{"compound": "GeBi2Te4", "space_group": "#166", "system": "P on the Te site (P_Te) (3-fold site), sublattice concentration 1/16", "method": "rVV10", "substitutional energy [eV]": 1.09}
{"compound": "In3BN4", "space_group": "P63mc", "method": "PET-OMAD-S (machine-learned potential)", "Voigt–Reuss–Hill shear modulus [GPa]": 74.84, "aggregate Young's modulus Y (VRH) [GPa]": 195.0, "elastic tensor component C11 [GPa]": 260.5, "elastic tensor component C12 [GPa]": 125.4, "elastic tensor component C13 [GPa]": 94.26, "elastic tensor component C33 [GPa]": 334.9}
{"compound": "Lu2TlF7 (lutetium thallium fluoride)", "space_group": "#65", "system": "(100) surface, 3.4 Å thick film", "method": "r²SCAN", "conduction band minimum below the vacuum level [eV]": 2.82}
{"compound": "intermetallic Cu3Ag6Pd3Sn4", "space_group": "#8", "method": "BLYP", "remark": "doubtful: it includes the strain energy of another functional's geometry", "enthalpy of formation [eV/atom]": 0.10}
{"compound": "A15 Ta3Au", "space_group": "#223", "system": "vanadium on the Ta site, sublattice concentration 1/24", "method": "MACE-MPA-0 (machine-learned potential)", "substitutional energy [eV]": -0.10}
{"compound": "MnSn2 (manganese distannide)", "space_group": "#140", "method": "r2SCAN+rVV10", "D(E) averaged from about 0.4 eV below to about 0.4 eV above EF [states/eV per atom]": 0.595, "spin polarization near the Fermi level [%]": -35.91, "largest atomic spin magnetic moment [μ_B]": 3.700, "measured": "ordered moment = 2.3 μB (tetragonal, for Mn, neutron diffraction)"}
{"compound": "Ti5Ta3C4 (titanium tantalum carbide)", "space_group": "#8", "system": "N on the C site (N_C) (next to 2 Ta and 4 Ti), sublattice concentration 1/8", "method": "r²SCAN", "lattice parameter along the a axis [Å]": 10.54, "cell length b [Å]": 6.106, "unit-cell edge length c [Å]": 6.061, "⟨d⟩ from the doped site to its 6 NNs [Å]": 2.118, "change in average atomic volume [%]": -0.765}
{"compound": "intermetallic PdAuSn", "space_group": "#107", "system": "Cd on the Au site (Cd_Au), sublattice concentration 1/9", "method": "GGA-PBEsol", "substitutional energy [eV]": 0.02}
{"compound": "ordered W0.25Mo0.75S0.5Te1.5", "space_group": "#8", "system": "neutral vacant Mo site (Va_Mo) (site 3 of 3), periodic cell with 24 atoms", "method": "rVV10", "theoretical HOMO-LUMO gap [eV]": 0.000}
{"compound": "ordered MoS0.5Te1.5", "system": "As on the Te site (As_Te) (site 2 of 3) in a sheet, sublattice concentration 1/18", "method": "r²SCAN", "remark": "doubtful", "E_vac − EF [eV]": 5.35}
{"compound": "Fe2Ir5Ni2", "space_group": "C2/m", "system": "(001) surface, 11.1 Å film", "method": "r²SCAN", "remark": "not the ground state", "E_vac − EF [eV]": 5.08}
{"compound": "GdFe2B2 (gadolinium iron boride)", "space_group": "#139", "method": "GGA-PBEsol", "lattice parameter along the a axis [Å]": 3.578, "unit-cell edge length c [Å]": 9.416, "density [g/cm3]": 8.004, "avg. NN distance rNN [Å]": 2.173, "min. internuclear distance [Å]": 1.980, "measured": "a = 3.558, c = 9.507 Å"}
{"compound": "Hf2TiMoN2 (hafnium titanium molybdenum nitride)", "space_group": "#38", "system": "P on the N site (P_N) (next to 4 Hf, 1 Mo and 1 Ti), sublattice concentration 1/8", "method": "SevenNet-0 (machine-learned potential)", "substitutional energy [eV]": 2.23}
{"compound": "TaMnNi6", "space_group": "P4/mmm", "method": "MACE-MPA-0 (machine-learned potential)", "elastic tensor component C44 [GPa]": 128.1, "highest Gamma-point phonon wavenumber of the calculated cell [cm⁻¹]": 271.0, "Poisson's ratio (Voigt–Reuss–Hill average)": 0.305, "longitudinal sound speed in the polycrystalline material [km/s]": 5.832, "speed of sound (shear waves, polycrystal) [km/s]": 3.088, "elastic-constant Debye temperature TD [K]": 449.2}
{"compound": "Na2CdTiO4 (sodium cadmium titanium oxide)", "space_group": "#82", "system": "(100) surface, 10.2 Å thick film", "method": "LDA", "valence band maximum below the vacuum level [eV]": 6.22}
{"compound": "intermetallic AuCu3Sn4", "space_group": "#164", "method": "r2SCAN+SOC", "D(E) averaged from about 0.4 eV below to about 0.4 eV above EF [states/eV per atom]": 0.320}
{"compound": "Cs2CaZn2Se4 (cesium calcium zinc selenide)", "space_group": "#12", "method": "HSE", "V/N [Å³/atom]": 30.3}
{"compound": "intermetallic BaAuSn3", "space_group": "#107", "system": "(100) surface, 5.0 Å thick film", "method": "HSE12+SOC", "theoretical bandgap [eV]": 0.00}
{"compound": "YRh2B2C", "system": "(100) film, about 8 Å thick, with Ir for the outermost Rh", "method": "GGA-PBEsol", "theoretical bandgap [eV]": 0.00}
{"compound": "Ni4ZnAl3", "space_group": "P4/mmm", "method": "HSE12", "D(E) averaged from about 0.2 eV below to about 0.2 eV above EF [states/eV per atom]": 0.280}
{"compound": "ZrSnS4 (zirconium tin sulfide)", "space_group": "#15", "system": "atomically thin sheet, layer count 2", "method": "HSE06+D3", "theoretical bandgap [eV]": 1.84}
{"compound": "YbCuAl2", "space_group": "C2/m", "system": "neutral Al-on-Yb antisite (20-fold site), 36-atom cell, from the pure elements", "method": "r²SCAN", "remark": "doubtful: it includes the strain energy of another functional's geometry", "energy of formation [eV]": 2.71}
{"compound": "CaHgBr2 (calcium mercury bromide)", "space_group": "#166", "method": "PET-OMat-S (machine-learned potential)", "remark": "doubtful: it relaxed to a cell whose proportions differ from the given one's by over 8%", "enthalpy of formation [eV/atom]": -1.63}
{"compound": "ilmenite-type zinc metagermanate", "space_group": "#148", "system": "Pt on the Ge site (Pt_Ge), sublattice concentration 1/8", "method": "GW (G0W0 from HSE06)", "theoretical largest Eg near the Fermi energy [eV]": 4.504, "theoretical HOMO-LUMO gap [eV]": 4.504}
{"compound": "UNCl (uranium nitride chloride)", "space_group": "#129", "method": "MACE-MPA-0 (machine-learned potential)", "enthalpy of formation [eV/atom]": -1.68}
{"compound": "RhNi2Te6 (rhodium nickel telluride)", "space_group": "#162", "system": "(10-10) surface, 17.5 Å thick film", "method": "HSE", "D(E) averaged from about 0.2 eV below to about 0.2 eV above EF [states/eV per atom]": 0.350}
{"compound": "Ta2W3", "space_group": "R-3m", "system": "(10-11) surface, 15.0 Å film", "method": "EAM (force field)", "E_surf [J/m^2]": 2.88}
{"compound": "Ba3HfZr2P6 (barium hafnium zirconium phosphide)", "space_group": "#12", "method": "r²SCAN", "enthalpy of formation [eV/atom]": -1.35}
{"compound": "delafossite CuInO2", "space_group": "R-3m", "system": "Ga substituting for In, 1 in 7", "method": "r²SCAN", "theoretical largest Eg near the Fermi energy [eV]": 0.706, "theoretical HOMO-LUMO gap [eV]": 0.706}
{"compound": "Sc2SbSe", "space_group": "#187", "system": "As on the Sb site (As_Sb), sublattice concentration 1/12", "method": "GGA-PBEsol", "D(E) averaged from about 0.4 eV below to about 0.4 eV above EF [states/eV per atom]": 0.516}
{"compound": "ordered PbHf0.5Ti0.5O3", "space_group": "#2", "method": "HSE", "theoretical largest Eg near the Fermi energy [eV]": 3.682, "theoretical HOMO-LUMO gap [eV]": 3.682}
{"compound": "ordered InAs0.8Sb0.2", "space_group": "#44", "system": "(100) surface, 8.7 Å thick film", "method": "GGA-PBEsol", "E_surf [J/m^2]": 0.51}